Measurements on BaSi2 (Pnma) find a smallest direct gap of 1.39 eV (film, 500 nm, 295 K, direct absorption edge from photocurrent spectrum). At the HSE06 hybrid DFT level, orthorhombic BaSi2 [Pnma] shows a computed smallest direct gap of 1.41 eV.

At the r2SCAN meta-GGA level, ThWB4 [Cmmm] shows a net magnetic moment μ of 0.00 μ_B/atom.

According to r2SCAN+U+rVV10, W₃CuY₄Ba₈O₂₄ [I4/mmm] has a computed electronic band gap of 1.35 eV.

At the r2SCAN+rVV10 level, Ta3Se2 [I4/mmm] shows a ΔHf of -0.59 eV atom⁻¹.

According to r2SCAN+rVV10, Sb10Se3 [R-3m] has a calculated density of 6.31 g/cm³, an energy above the convex hull of competing phases of 18 meV atom⁻¹, a cohesive energy of 2.87 eV atom⁻¹ and a DOS at EF of 0.08 per eV per atom.

According to derived from the RPA on the spins' coupling (on r2SCAN+U's orbitals), Al₂Mn₃Ge₃O₁₂ [Ia3̄d] (remark: too small to rank the orders) has a ΔE_RPA = E(FM) − E(lowest antiparallel order) of 2.7 meV per magnetic atom.

At the r2SCAN meta-GGA level, the Ni₂Mg₂H₅(103) surface [P4/mmm] (no spin) shows a work function of 3.48 eV.

At the the RPA on a second structure type (on r2SCAN's orbitals) level, half-Heusler PbNiZr shows a relative energy of the ZrBeSi-type phase in the random-phase approximation of 199 meV atom⁻¹ and an unsigned energy difference vs. the ZrBeSi-type structure (RPA) of 199 meV atom⁻¹.